Calculated properties

With HSE03, we obtain for alpha-FeSO4 in Cmcm (-2.4% uniaxial strain along [100]) a largest spin moment on one atom of 3.722 μB. Experiment gives unstrained FeSO4 (CrVO4 type, Cmcm) an ordered moment of 4.1 μB (for Fe).
Calculations on rhombohedral Mn₅Pd₁₀In₄Sb in R3̄m, No. 166 with GGA-PBE yield a largest spin moment on one atom of 3.950 μB.
Calculations on a 2D slab of FeI₂ with HSE03 yield a largest spin moment on one atom of 3.579 μB.
With PBE+U, we obtain for orthorhombic CuCr₂Mn₂O₈ in Cmce, No. 64 a largest spin moment on one atom of 4.170 μB.
Calculations on rhombohedral Cr₈Mn₄Ge₃Si in R3̄m, No. 166 with GGA-PBE yield a largest spin moment on one atom of 2.810 μB.
With GGA-PBE, we obtain for orthorhombic VNbO₄ in Cmmm, No. 65 (at 4 GPa) (remark: doubtful) a largest spin moment on one atom of 1.565 μB.
With HSE06 hybrid DFT, we obtain for rhombohedral CrWN₂ in R3̄m, No. 166 (remark: not the ground state) a largest spin moment on one atom of 2.455 μB.
With r2SCAN meta-GGA, we obtain for monoclinic Ag₂NiP₂O₇ in C2/c, No. 15 a largest spin moment on one atom of 1.710 μB.
With PBE+U, we obtain for Zn2MnP2O9 in I4cm a largest spin moment on one atom of 3.620 μB.
Calculations on triclinic Li₂NiW₂O₈ in P1̄, No. 2 (-1.5% (010) biaxial strain) with LDA+U yield a largest spin moment on one atom of 1.768 μB. Experiment gives Li2NiW2O8 (P-1) an ordered moment of 1.8 μB (for Ni, at 1.5 K, by neutron diffraction, on a powder).
Calculations on tetragonal CrN in I4/mmm, No. 139 (strained +1.2% in shear between [100] and [001]) with GGA-PBEsol yield a largest spin moment on one atom of 1.870 μB, an energy relative to the unstrained cell of 0.334 meV/atom and a shear stress of 1.038 GPa. Experiment gives unstrained CrN (phase not stated) an ordered moment of 2.36 μB (for Cr, 4.2 K, low-temperature distorted phase, neutron diffraction).
With GGA-PBE, we obtain for trigonal CaMn₂As₂ in P3̄m1, No. 164 (+2% (0001) biaxial strain) a largest spin moment on one atom of 3.720 μB, an energy relative to the unstrained cell of 5.292 meV/atom and a mean in-plane stress, positive in tension of 2.162 GPa.
With GGA-PBE, we obtain for tetragonal GdSeS in P4/nmm, No. 129 (strained +2.25% in shear between [100] and [001]) a largest spin moment on one atom of 6.729 μB, an energy relative to the unstrained cell of 1.248 meV/atom and a shear stress of 0.810 GPa.
Calculations on Sr2RuCrO6 in I4/m with PBE+U yield a largest spin moment on one atom of 2.850 μB.
With PBE+U, we obtain for cubic Eu₃Ru₆Al₂ in Im3̄m, No. 229 a largest spin moment on one atom of 6.780 μB.
With r2SCAN meta-GGA, we obtain for CuSnO2 in I4mm (remark: doubtful) a largest spin moment on one atom of 0.557 μB.
Calculations on Ag2MnSnS4 in I-42m (+2% biaxial strain in the (001) plane) with revTPSS yield a largest spin moment on one atom of 4.160 μB.
Calculations on orthorhombic BaEu₂Zr₂Te₇ in Cccm, No. 66 with PBE+U yield a largest spin moment on one atom of 6.750 μB.
With PBE+U, we obtain for monoclinic Rb₄Co₂O₅ in C2/c, No. 15 a largest spin moment on one atom of 2.880 μB.
Calculations on monoclinic Cr₃V₂O₈ in P2₁, No. 4 with PBE+U yield a largest spin moment on one atom of 3.010 μB.
Calculations on orthorhombic LuCrO₃ (at 9 GPa) with GGA-PBEsol (remark: not the ground state) yield a largest spin moment on one atom of 2.268 μB. Experimentally, LuCrO3 (orthorhombic perovskite (GdFeO3 type), Pnma) at ambient pressure has an ordered moment of 2.76 μB (for Cr, 1.5 K, neutron powder diffraction).
Calculations on cubic Li₄NiF₇ in F4̄3m, No. 216 with GGA-PBEsol yield a largest spin moment on one atom of 0.822 μB.
With r2SCAN meta-GGA, we obtain for tetragonal K₂MgCrF₆ in I4/mmm, No. 139 (at 5 GPa) a largest spin moment on one atom of 3.730 μB.
With r2SCAN meta-GGA, we obtain for orthorhombic Ca₂ScCoO₅ in Ima2, No. 46 a largest spin moment on one atom of 2.890 μB.
With HSE06 hybrid DFT, we obtain for cubic Ni₂AlO₄ in Fd3̄m, No. 227 a largest spin moment on one atom of 1.493 μB.
With r2SCAN meta-GGA, we obtain for orthorhombic Cs₂Li₃CrO₄ in Ibam, No. 72 a largest spin moment on one atom of 2.740 μB.
Calculations on Mn2STe in Cm with optB88-vdW yield a largest spin moment on one atom of 4.178 μB.
With vdW-DF-C09, we obtain for cubic Pb₂FeTaO₆ in Fm3̄m, No. 225 (+2% strain applied along the [111] axis) (remark: not the ground state) a largest spin moment on one atom of 3.971 μB. When unstrained Pb2FeTaO6 (alloy, R3m) is measured, the ordered moment is 3.08 μB (for Fe, 10 K, neutron powder diffraction).
With GGA-PBE, we obtain for HfVO4 in P-4m2 (on the lattice of HfSnO4) a largest spin moment on one atom of 1.055 μB.
With GGA-PBE, we obtain for rhombohedral K₄CrPtF₁₂ in R3̄m, No. 166 a largest spin moment on one atom of 1.604 μB.
Calculations on rhombohedral Ba₇FePt₂O₁₂ in R32, No. 155 with PBE+U yield a largest spin moment on one atom of 3.740 μB.
With HSE06 hybrid DFT, we obtain for orthorhombic HfVSe₄ in Cmmm, No. 65 (uniaxially strained by +3% along [100], zero transverse strain) a largest spin moment on one atom of 1.841 μB.